La2Y2PSbBi2 (P2/m) was studied in HSE06, where its V/N equals 31 Å³ per atom.

NaBiSe2 (R-3m) was studied in BLYP+U, where its V/N equals 29 Å³ per atom.

TiV2Mo (Fm-3m) was studied in BEEF-vdW, where its V/N equals 15 Å³ per atom.

ordered TiGe0.5Si1.5 (P4/mmm) was studied in PET-OMAD-S (machine-learned potential), where its V/N equals 14 Å³ per atom.

CuHg2AlS4 (I-42m) was studied in OFR2, where its V/N equals 22 Å³ per atom.

Within r²SCAN, B1 aluminum nitride is found to have a V/N of 8 Å³ per atom. As measured, AlN (P63mc) has a volume of 10.43 Å³/atom (diffraction).

Cu3Au-type NbIr3 (+3% uniaxial strain along [111]) was studied in SCAN, where its V/N equals 15 Å³ per atom. Experimentally, unstrained NbIr3 (Pm-3m) has a volume of 14.75 Å³/atom (diffraction).

Within PBEsol, Mg2PtZn3 (R-3m) is found to have a V/N of 16 Å³ per atom.